| Crystal | Space group | System | Theory | Remark | Result | measured |
|---|---|---|---|---|---|---|
| Y₂SnTe₄ | P1̄ | P-1 order | PET-OMAD-S (machine-learned potential) | - | formation energy -1.06 eV per atom | - |
| Ti2Co3Cu2 | R3m | - | EAM (force field) | - | bulk modulus 122 GPa | - |
| PtNiSi₂ | Pm | +0.8% biaxial strain in the (001) plane | r2SCAN | - | lattice parameter along the a axis 5.401 Å; length of lattice vector b 3.490 Å; cell length c 11.57 Å; mass density 9.441 g/cm3; mean NN distance 2.333 Å; shortest bond length from Ni to its first coordination sphere 2.259 Å | - |
| Mg2GdAg | I4/mmm | at 3 GPa | PBEsol | - | density of states within about 0.4 eV of the Fermi energy 0.960 states/eV per atom; maximum site-projected spin moment 7.164 Bohr magnetons | - |
| FePt₃Pd₈ | P2/m | - | PBEsol | - | mass density 14.30 g/cm3; mean NN distance 2.696 Å; lattice parameter along the a axis 5.472 Å; length of lattice vector b 3.859 Å; cell length c 8.646 Å; lattice angle β of the conventional cell 108.3 degrees | - |
| Zr₅TaGe₄ | P4/m | - | PET-OMAD-S (machine-learned potential) | - | formation energy -0.85 eV per atom | - |
| LaLuRu₂O₆ | R3 | - | r2SCAN | - | calculated band-gap energy 0.00 eV | - |
| rhombohedral lanthanum aluminium oxide | R3̄c | +3.6% shear strain between [1-100] and [11-20] | LAK | - | m_h* (harmonic average over directions) 1.570 m₀; E(ε) − E(0) 5.583 meV/atom; τ 4.697 GPa | - |
| La₄Au₃Ga | Pmm2 | - | mBEEF | - | atomic volume 27.3 Å3/atom | - |
| Sb₃GaPAs₃ | Cm | - | HSE06 | - | calculated band-gap energy 0.00 eV | - |
| Au3Ni4In2 | C2/m | -1% biaxial strain in the (001) plane | HSE03+SOC | - | calculated band-gap energy 0.00 eV | - |
| TaWRh₄Ni₂ | P1 | - | HSE06 | - | calculated band-gap energy 0.00 eV | - |
| Lu2SbBi | R-3m | - | HSE06 | - | formation energy -1.09 eV per atom | - |
| Ir₅Ni₃ | I4̄m2 | - | HSEsol | - | calculated band-gap energy 0.00 eV | - |
| Ag₂HgGeSSe₃ | Cm | - | LMBJ | doubtful | m_h* (harmonic average over directions) 0.387 m₀ | - |
| Mg₃Cd₂ZnSe₆ | P4̄m2 | - | PBEsol | - | calculated band-gap energy 1.51 eV | - |
| SrCuSeF | P4/nmm | -0.75% biaxial strain in the (001) plane | PBEsol | - | atomic volume 17.6 Å3/atom | unstrained SrCuSeF (P4/nmm): volume 18.25 Å³/atom (diffraction) |
| CaZn3O4 | P1 | P1 order with 42% unlike pairs | SevenNet-l3i5 (machine-learned potential) | - | formation energy -1.74 eV per atom | - |
| ε-Cu₃Sn | Pmmn | +3% shear strain between [010] and [100] | PBEsol | - | density of states within about 0.2 eV of the Fermi energy 0.266 states/eV per atom; E(ε) − E(0) 2.560 meV/atom; τ 1.903 GPa | - |
| TiMnPd6 | P4/mmm | at 10 GPa | r2SCAN | - | transverse elastic wave velocity in the polycrystal 2.773 km s⁻¹; Debye temperature derived from elastic moduli 383.6 K | - |
| YCuHf₂N₄ | Cmcm | - | WC | - | atomic volume 11.9 Å3/atom | - |
| ZnInGaSnN₄ | Aem2 | Cm order with 100% unlike pairs | r2SCAN | - | atomic volume 13.5 Å3/atom | - |
| 2H-tungsten(IV) sulfide | P6₃/mmc | +3.6% shear strain between [11-20] and [1-100] | r2SCAN+D3(BJ) | - | calculated lowest direct bandgap 1.922 eV | unstrained WS2 (P63/mmc): smallest direct gap 1.98 eV (300 K, A exciton transition energy, exciton binding not added) |
| Nb₄Mn₂Ir₄NiPtAl₄ | I4̄2m | - | HSE06 | - | calculated band-gap energy 0.00 eV | - |